rock-salt lead telluride (space group Fm-3m, cubic) | PBE0 | theoretical bandgap energy 1.62 eV [measured: band gap 0.19 eV (rock salt, 4 K, earlier experiment)]
theta-alumina, biaxially strained by -1.5% in the (001) plane | LDA | cell volume per atom 8.9 Å³/atom [measured: unstrained Al2O3 (C2/m): volume 9.37 Å³/atom (diffraction)]
rock-salt zirconium nitride (space group Fm-3m, cubic) | PBE | vt (polycrystal) 4.523 km s⁻¹ | θD from elastic constants 650.9 K [measured: Debye temperature 515 K (calorimetric, heat capacity)]
A7 antimony, under uniaxial strain of +1.5% in the [11-20] direction | PET-MAD-S 1.6 (machine-learned potential) | frequency of the lowest Γ-point optical mode (negative values denote imaginary frequencies) 115.0 cm-1
cubic Laves phase ScIr2 | PET-OMat-S (machine-learned potential) | bulk elastic modulus 210 GPa
vacancy-ordered double perovskite cesium hexachlorotitanate, 6 GPa | PBEsol | cell volume per atom 23.3 Å³/atom [measured: Cs2TiCl6 (Fm-3m) at ambient pressure: volume 29.64 Å³/atom (diffraction)]
Li2TaNbO6 (space group R-3, rhombohedral) | PBE (remark: without LO-TO splitting) | highest phonon wavenumber at q = 0 (without LO–TO splitting) 865 cm-1
CaTlNiO4 (space group P212121, orthorhombic) | PBE+U | cell volume per atom 14.5 Å³/atom
LaVO3 (space group Pm-3m) | PBEsol | density of states within about 0.2 eV of the Fermi energy 0.545 states/eV per atom
Zn2SSe (space group P3m1, trigonal), under uniaxial strain of -0.75% in the [0001] direction | PBEsol | cell volume per atom 20.7 Å³/atom
Al2SeS (space group P63mc, hexagonal) | PET-MAD-S 1.6+D3(BJ) (machine-learned potential) | frequency of the lowest Γ-point optical mode (negative values denote imaginary frequencies) 22.69 cm-1
InS (indium monosulfide), 2D form, uniaxially strained in-plane by +3.2%, normal to a shortest lattice vector | PBEsol | energy difference ΔE with respect to the unstrained lattice 5.573 meV atom⁻¹ | uniaxial stress (tension positive) 1.766 N/m